First-principles data

Mg2Zn3O5 (Imm2), +2.4% biaxial strain in the (010) plane / rigid-ion Morse (force field) / average volume per atom 12.1 A^3/atom
15R-SiC (#160), +1.2% (0001) biaxial strain / LDA / average electron effective mass 0.34 m0 [lab value: unstrained SiC (15R, R3m): electron mass 1 m_e]
Au (Fm-3m), -0.8% biaxial strain in the (001) plane / PBEsol / density ρ 19.30 g/cm³ / average nearest-neighbor distance ⟨d_NN⟩ 2.862 Å / shortest Au–neighbor distance in the first coordination shell 2.862 Å / maximum first-shell bond length around gold 2.894 Å / strain component in the direction normal to (001) 1.371 % [lab value: unstrained Au (native gold, Fm-3m): density 19.3 g/cm³]
Ta6CAsN4 (#6), +3% [100] uniaxial strain / revPBE / near-Fermi-level density of states (DOS, window half-width ≈ 0.4 eV) 0.208 states/eV per atom
MgZnSi2O6 (#146), -3.6% [11-20] uniaxial strain / PBE+D3(BJ) / average electron effective mass 0.40 m0
W2Zr2SeTe7 (Pm) / rev-vdW-DF2 / density ρ 7.821 g/cm³ / average nearest-neighbor distance ⟨d_NN⟩ 2.737 Å / lattice constant a 6.383 Å / length of lattice vector b 3.654 Å / c-axis length 13.86 Å / β (conventional cell) 91.04 deg
Sr3P4 (#43) / HSE06@PBE / calculated energy band gap 1.54 eV
CsPt2Se3 (#166) / BLYP / E_form -0.71 eV per atom
W2MoSi6 (#69), -1.5% [001] uniaxial strain / MACE-MPA-0 (machine-learned potential) / E(ε) − E(0) 5.324 meV per atom / uniaxial stress σ (positive in tension) -8.434 GPa
Al2Ga2P2AsSb (#8), -0.5% (100) biaxial strain / PBEsol / harmonic mean of the directional hole effective masses 0.193 m0 / E(ε) − E(0) 0.620 meV per atom / half-trace of the in-plane stress tensor (compression negative) -0.800 GPa
Mn2Rh3Ni3 (#115) / PBEsol / near-Fermi-level density of states (DOS, window half-width ≈ 0.2 eV) 1.319 states/eV per atom / near-E_F spin polarization 38.25 % / maximum local spin moment 3.045 μ_B
Ca3InFeO6 (#167) / PBE+U / average volume per atom 12.8 A^3/atom
ordered FeS0.5Se0.5 (#24), constrained to the Mn2SSe lattice / PBE / average nearest-neighbor distance ⟨d_NN⟩ 2.406 Å / mean distance between the iron site and the 4 closest atoms 2.442 Å
Hf2SnGeO8 (#71), -1.2% [100] uniaxial strain / LDA / calculated smallest valence-to-conduction band gap at the same k-point 1.773 eV
NbAg (#65) / PBEsol / near-Fermi-level density of states (DOS, window half-width ≈ 0.2 eV) 0.752 states/eV per atom / ⟨v_F⟩ 5.454 10⁵ m/s / VRH shear modulus G 45.73 GPa / aggregate Young's modulus Y (VRH) 125.0 GPa
TaNbNi2Al4 (#8), external pressure of 10 GPa / LDA / near-Fermi-level density of states (DOS, window half-width ≈ 0.2 eV) 0.739 states/eV per atom
In2GaAlO6 (P-6m2) / PBE / wavenumber of the lowest-lying optical phonon at the Brillouin zone centre (negative if imaginary) 85.35 cm-1 / one-third of the trace of the high-frequency dielectric tensor 4.286
KNaTa2S6 (#123), external pressure of 4 GPa / PBEsol / average volume per atom 21.2 A^3/atom
AgFeAlF6 (#102) / PBE+U / E_form -2.81 eV per atom
GdRu2 (#227), +2.4% (001) biaxial strain / WC / calculated energy band gap 0.00 eV
ZnSiO3 (R32) / PBE / lattice constant a 4.970 Å / c-axis length 12.90 Å / density ρ 5.109 g/cm³ / average nearest-neighbor distance ⟨d_NN⟩ 1.853 Å / shortest Si–neighbor distance in the first coordination shell 1.803 Å / maximum first-shell bond length around silicon 1.862 Å [lab value: ZnSiO3 (amorphous): density 3.86 g/cm³ (glass)]
CoO2, atomically thin sheet / PBEsol / net spin moment 0.33 μB per atom
Ta2ZrC3 (I4/mmm) / PET-MAD-S 1.6 (machine-learned potential) / E_form -0.84 eV per atom
body-centered cubic W / r2SCAN / average volume per atom 15.7 A^3/atom [lab value: volume 15.85 Å³/atom (diffraction)]